With GW (G0W0 from PBEsol), we obtain for wurtzite TeZn a theoretical band gap of 2.3 eV. Measurements on TeZn (P63mc) find a band gap of 2.3 eV (nanostructure, micro-photoluminescence of single nanowires at room temperature).